{"compound": "Cl4Zr", "space_group": "No. 13", "method": "SevenNet-0+D3(BJ) (machine-learned potential)", "V/N [Å3/atom]": 26.9, "lab value": "volume 27.82 Å³/atom (diffraction)"}
{"compound": "N4Ti3Zr", "space_group": "No. 65", "system": "under biaxial strain of +0.8% in the (001) plane", "method": "PET-MAD-S 1.6 (machine-learned potential)", "V/N [Å3/atom]": 10.3}
{"compound": "NiO", "space_group": "P42/mmc", "system": "-1% uniaxial strain along [100]", "method": "LDA", "V/N [Å3/atom]": 9.2, "lab value": "unstrained NiO (Fm-3m): volume 9.08 Å³/atom (diffraction)"}
{"compound": "Cd5SSe5Zn", "space_group": "No. 8", "method": "r2SCAN", "V/N [Å3/atom]": 27.2}
{"compound": "CoNdO6Se", "space_group": "No. 163", "method": "PBE+U", "V/N [Å3/atom]": 12.0}
{"compound": "rock salt GaP", "space_group": "No. 225", "method": "RPBE+D3", "V/N [Å3/atom]": 17.2, "lab value": "GaP (F-43m): volume 20.24 Å³/atom (diffraction)"}
{"compound": "BaSrF4", "space_group": "P4/mmm", "method": "PBE", "V/N [Å3/atom]": 18.6}
{"compound": "body-centered cubic Ag", "method": "PET-OMat-S (machine-learned potential)", "V/N [Å3/atom]": 17.9, "lab value": "Ag (Fm-3m): volume 17.06 Å³/atom (diffraction)"}
{"compound": "I2NaTl", "space_group": "No. 123", "method": "revPBE", "V/N [Å3/atom]": 38.9}
{"compound": "N3Sc2V", "space_group": "No. 164", "system": "ε_[11-20] = +2.4%, uniaxial", "method": "PET-OMAD-S (machine-learned potential)", "V/N [Å3/atom]": 10.2}
{"compound": "Cr2MoO9", "space_group": "No. 123", "method": "PET-MAD-S 1.6 (machine-learned potential)", "V/N [Å3/atom]": 12.3}
{"compound": "H3La", "space_group": "No. 225", "method": "r2SCAN", "V/N [Å3/atom]": 10.8}
{"compound": "Hf2S7SeSn2", "space_group": "No. 8", "system": "under biaxial strain of +2% in the (001) plane", "method": "SevenNet-0 (machine-learned potential)", "V/N [Å3/atom]": 24.8}
{"compound": "ZrTaVSi6", "space_group": "P2", "system": "+0.75% uniaxial strain along [010]", "method": "PET-MAD-S 1.6 (machine-learned potential)", "V/N [Å3/atom]": 14.5}
{"compound": "Li2Sb2O3Te3", "space_group": "R3", "system": "-2% uniaxial strain along [0001]", "method": "PBEsol", "V/N [Å3/atom]": 20.4}
{"compound": "HgZnSn2O6", "space_group": "R3", "system": "+2.4% biaxial strain in the (0001) plane", "method": "PET-OMAD-S (machine-learned potential)", "V/N [Å3/atom]": 12.6}
{"compound": "TiWAl6", "space_group": "P4/mmm", "method": "r2SCAN", "V/N [Å3/atom]": 15.2}
{"compound": "Nb", "space_group": "No. 229", "method": "WC", "V/N [Å3/atom]": 17.6, "lab value": "volume 18.56 Å³/atom (diffraction)"}
{"compound": "KRbAu2", "space_group": "Fm-3m", "method": "r2SCAN", "V/N [Å3/atom]": 32.5}
{"compound": "As2O5", "space_group": "No. 43", "method": "LDA", "V/N [Å3/atom]": 14.0, "lab value": "As2O5 (P212121): volume 12.07 Å³/atom (diffraction)"}
{"compound": "HfMoSi6Ta", "space_group": "No. 3", "system": "under biaxial strain of +3.6% in the (100) plane", "method": "PBEsol", "V/N [Å3/atom]": 15.2}
{"compound": "L21 Co2SiV", "method": "vdW-DF-cx", "V/N [Å3/atom]": 11.0}
{"compound": "Co3Ni2Pd2", "space_group": "No. 160", "method": "EAM (force field)", "V/N [Å3/atom]": 12.4}
{"compound": "lithium niobite (LiNbO2)", "system": "under biaxial strain of +3% in the (0001) plane", "method": "MACE-MPA-0 (machine-learned potential)", "V/N [Å3/atom]": 10.7, "lab value": "unstrained LiNbO2 (P63/mmc): volume 9.66 Å³/atom (diffraction)"}